DFT results

jadeite (AlNaSi₂O₆) (C2/c), temp. 600 K / r²SCAN / frequency at which the normalised accumulated lattice thermal conductivity reaches 50% 100 cm⁻¹ / frequency at which the normalised accumulated lattice thermal conductivity reaches 90% 456 cm⁻¹
Zn₂SiO₄ (zinc orthosilicate) (R3̄) / r²SCAN / specific heat (300 K) 0.553 J g⁻¹ K⁻¹
Al2CS (I-42d) / r²SCAN / mass-specific isochoric heat capacity at 298 K 0.739 J g⁻¹ K⁻¹
Lu(CH3ON)2(HCO2)3 (C2) / r²SCAN / ion-clamped dielectric constant 2.59 / ionic part of the relative permittivity 3.65 / RI 1.61 / birefringence 0.046 / sub-bandgap reflectance 0.055 / electronic dipole polarizability 19.8 Å³ per formula unit
NiTa₄P (P4/mcc) / r²SCAN / temperature coefficient of resistivity at 300 K 0.37 % per K / resistivity ρ at T = 77 K 9.2 micro-ohm cm / lowest 8 nm nanowire resistivity among the three axes at 300 K 46 micro-ohm cm / current-weighted electron mean free path at 300 K 3.0 nm / τ_Drude (300 K) 8.2 fs / electronic contribution to the thermal conductivity at 300 K (Wiedemann–Franz law) 13 W/m·K
LaMo3(BO3)4 (R32), at 300 K / r2SCAN+U / lattice thermal conductivity along the a axis 2.7 W/m·K / κL along b 2.7 W/m·K / lattice thermal conductivity along [001] 3.5 W/m·K
SnPO₃F (stannous monofluorophosphate) (P2₁/c) / r2SCAN+rVV10 / volume per atom 14 Å^3/atom [experiment: volume = 14.88 Å³/atom (diffraction)]
ZrRh4Zn2Al (P4/mmm) / r²SCAN / maximum phonon energy 39 meV
TbPdSn (Pnma) / r²SCAN / superconducting transition temperature for μ* = 0.10 without 4f moments 0.93 K / superconducting transition temperature for μ* = 0.16 without 4f moments 0.23 K
Er2Si2O7 (C2/m), holes / HSE06 / thermoelectric power at 300 K and a carrier density of 1e+18 cm⁻³ 687 μV/K / thermoelectric power at 300 K and a carrier density of 1e+19 cm⁻³ 489 μV/K / thermoelectric power at 300 K and a carrier density of 1e+20 cm⁻³ 295 μV/K / thermoelectric power at 300 K and a carrier density of 1e+21 cm⁻³ 126 μV/K
WAl₂Sr₃O₉ (P3̄m1), temp. 300 K / r²SCAN / lattice thermal conductivity along the a axis 8.3 W/m·K / κL along b 8.3 W/m·K / lattice thermal conductivity along [001] 8.4 W/m·K
LuAlO3 (Imma) / r²SCAN (remark: without LO-TO splitting) / maximum zone-center phonon frequency (no LO-TO splitting) 776 cm⁻¹
ScCaS₂F (P4/nmm), temp. 600 K / r²SCAN / frequency at which the normalised accumulated lattice thermal conductivity reaches 50% 96 cm⁻¹ / frequency at which the normalised accumulated lattice thermal conductivity reaches 90% 231 cm⁻¹
RuBiCaO₆ (P3̄1c), temp. 300 K / r²SCAN / frequency at 50% cumulative lattice thermal conductivity for 100 nm grains 69 cm⁻¹ / frequency at 90% cumulative lattice thermal conductivity for 100 nm grains 193 cm⁻¹
Bi3CuS5 (C2/m), electrons / r2SCAN with spin–orbit coupling (remark: The undoped crystal's own electrons and holes change the coefficient by 10 μV/K or more up to 10¹⁹ per cm³ at 300 K, up to 10²⁰ at 600 K and up to 10²⁰ at 900 K, and the second set's often at heavier doping and lower temperature too. Those values hang on the gap, and on giving electrons and holes the same relaxation time. r2SCAN usually makes a gap too narrow. HSE06 gives these bands a gap of 0.38 eV) / thermoelectric power at 900 K and a carrier density of 1e+18 cm⁻³ -4 μV/K / thermoelectric power at 900 K and a carrier density of 1e+19 cm⁻³ -13 μV/K / thermoelectric power at 900 K and a carrier density of 1e+20 cm⁻³ -77 μV/K / thermoelectric power at 900 K and a carrier density of 1e+21 cm⁻³ -65 μV/K
AuGeP (C2), holes / HSE06 with spin–orbit coupling / thermoelectric power at 300 K and a carrier density of 1e+18 cm⁻³ 442 μV/K / thermoelectric power at 300 K and a carrier density of 1e+19 cm⁻³ 254 μV/K / thermoelectric power at 300 K and a carrier density of 1e+20 cm⁻³ 120 μV/K / thermoelectric power at 300 K and a carrier density of 1e+21 cm⁻³ 44 μV/K